With r2SCAN+rVV10, we obtain for spinel Yb2CdSe4 a volume per atom of 27.6 Å³/atom. Experiment gives Yb2CdSe4 (Fd-3m) a volume of 27.36 Å³/atom (diffraction).